1. Ag (space group Fm-3m), (001) surface, 8.3 Å film: DFT-LDA density of states within about 0.2 eV of the Fermi level 0.281 states/eV per atom
2. (101̄0)-oriented LiBaBi surface (space group P6̄2m, hexagonal), 14.5 Å film: GGA-PBE ionization energy 2.64 eV
3. ordered GeS₀.₅Se₀.₅ (space group P2₁/m, monoclinic), free-standing 2D crystal, 2 layers: HSE06@PBE ionization energy 5.02 eV; vs experimental value: GeS0.5Se0.5 (alloy, Pnma): ionisation energy = 5.6 eV (XPS)
4. TiPtSe₄ (space group P3̄m1, trigonal): PBE+D3(BJ) lattice constant a 3.637 Å, lattice constant c 10.81 Å
5. (010)-oriented TiNbO₄ surface (space group Cmmm, orthorhombic), 13.5 Å film: RPBE work function 4.11 eV
6. W₂NiCuAl₄ (space group P4/mmm, tetragonal), neutral Ni_Cu center, 32-atom cell, from the pure elements: GGA-PBEsol formation energy -0.42 eV
7. TaWMo (space group Fmm2), (010) surface, 9.1 Å film: GGA-PBEsol surface energy 3.12 J/m²
8. HfZr₃Ti₂N₆ (space group Cm, monoclinic), neutral Ti_Zr center (site 1 of 3), 36-atom cell: GGA-PBEsol density of states within about 0.4 eV of the Fermi level 0.393 states/eV per atom
9. CdZnSSe (space group P3m1), (11-20) surface, 4.0 Å film: DFT-LDA computed band gap 2.80 eV; vs experimental value: Cd0.5Zn0.5S0.5Se0.5 (wurtzite, P63mc): band gap = 2.45 eV (film, 300 K, optical transmission)
10. HfNbZrTiO₈ (space group I4̄, tetragonal): MACE-MPA-0 (machine-learned potential) highest zone-centre vibration of the computed cell 672.4 cm⁻¹
11. ZrHf₅C₆ (space group C2/m, monoclinic): GGA-PBE mean distance from C to its 6 nearest neighbours 2.329 Å
12. Hf₂TaS₂Se₄ (space group Cm, monoclinic), free-standing 2D crystal, 1 layer: PET-OMat-S (machine-learned potential) (remark: doubtful: it includes the strain energy of another functional's geometry) formation energy -1.22 eV per atom
13. ordered In₀.₅Al₀.₅P₀.₅Sb₀.₅ (space group R3m, rhombohedral): PBE0 computed band gap 1.45 eV
14. (112̄0)-oriented CuZnSe₂ surface (space group R3m, rhombohedral), 3.9 Å film: GGA-PBE density of states within about 0.2 eV of the Fermi level 0.871 states/eV per atom
15. (010)-oriented SnGe₂N₄ surface (space group P2₁/m, monoclinic), 4.8 Å film: GGA-PBE surface energy 1.73 J/m²
16. Cu₄Zn (space group P6̄m2, hexagonal), Fe_Cu center (site 4 of 5), 4.17% Fe: GGA-PBE lattice constant a 2.596 Å, lattice constant c 21.04 Å, mean distance from the doped site to its 12 nearest neighbours 2.567 Å, change in volume per atom -0.404 %
17. (100)-oriented ordered TiGe₀.₅Si₁.₅ surface (space group C2, monoclinic), 8.4 Å film: RPBE work function 3.90 eV
18. BaSrSbVO₆ (space group F4̄3m, cubic): PBE+U (remark: doubtful) density of states within about 0.4 eV of the Fermi level 0.322 states/eV per atom, spin polarisation near the Fermi level 100 %
19. (001)-oriented NaBiO₂ surface (space group C2/c, monoclinic), 4.8 Å film: GGA-PBE mean distance to the nearest neighbour 2.148 Å, distance between the film's outermost nuclei 2.564 Å, shortest distance between two atoms 2.044 Å
20. Cs2PbGeI4Br2 (space group I4/mmm): PET-OMat-S (machine-learned potential) (remark: doubtful: the cell and its end members may not have kept one structure) energy of mixing from Cs2PbGeI6 and Cs2PbGeBr6 in the Fm-3m structure 3.832 meV/atom
21. RuAl2 (space group I4/mmm), (110) surface, 17.8 Å film: r²SCAN surface energy 1.93 J/m²
22. PtSn4 (space group Ccce), (001) surface, 12.8 Å film: SevenNet-0 (machine-learned potential) surface energy 0.34 J/m²
23. TiN: MEAM (force field) volume 9.5 Å³ per atom; vs experimental value: volume = 9.51 Å³/atom (diffraction)
24. (001)-oriented rutile HfO₂ surface, 8.0 Å film: TPSS ionization energy 5.15 eV
25. (0001)-oriented hcp Zn surface, 20.9 Å film: revPBE density of states within about 0.2 eV of the Fermi level 0.190 states/eV per atom
26. (110)-oriented HP3-SiS₂ surface, 7.8 Å film: GGA-PBE (remark: doubtful: it includes the strain energy of another functional's geometry) surface energy 0.59 J/m²
27. Ca2TiSnO6 (space group P4/mmm): r²SCAN (remark: doubtful) electron effective mass 1.87 electron masses
28. Mo3TlSe3 (space group P63/m), (0001) surface, 8.9 Å film: GGA-PBEsol mean distance to the nearest neighbour 2.655 Å, distance between the film's outermost nuclei 6.800 Å, shortest distance between two atoms 2.504 Å
29. cubic HgTe (space group F4̄3m, cubic): GGA-PBEsol volume 34.6 Å³ per atom; vs experimental value: volume = 34.01 Å³/atom (diffraction)
30. SnSi₅ (space group P3m1, trigonal): GGA-PBEsol formation energy 0.10 eV per atom
31. ordered HgTe₀.₅Se₀.₅ (space group P4̄m2, tetragonal), neutral Hᵢ center, 32-atom cell, from the pure elements: GGA-PBEsol (remark: doubtful: it includes the strain energy of another functional's geometry) formation energy 0.34 eV
32. β-Bi₂Ti₄O₁₁, Sn_Bi center, 1 in 4: GGA-PBE lattice constant a 14.95 Å, lattice constant b 3.786 Å, lattice constant c 10.32 Å, mean distance from the doped site to its 5 nearest neighbours 2.267 Å, change in volume per atom 0.161 %